{"formula": "β-SiB3", "xc": "HSE06", "theoretical Eg (direct) [eV]": 2.18, "crystallographic density Dx [g/cm3]": 2.48, "E_compound − E_competing phases [meV/atom]": -38, "lab value": "band gap = 2.0 eV (diffuse reflectance), density = 2.52 g/cm³ (orthorhombic)"}
{"formula": "Ga3Tl2Li3K4F18(01-12) surface", "sg": "P-3m1", "xc": "r2SCAN", "E_surf [J/m^2]": 0.43}
{"formula": "Al3W(51-2) surface", "sg": "C2/m", "xc": "r2SCAN", "E_surf [J/m^2]": 1.85}
{"formula": "ZnTi6Sb", "sg": "P-6m2", "xc": "r2SCAN+rVV10", "crystallographic density Dx [g/cm3]": 5.87, "E_compound − E_competing phases [meV/atom]": 28, "cohesive energy of the solid [eV per atom]": 4.52, "N(EF) [per eV per atom]": 0.73}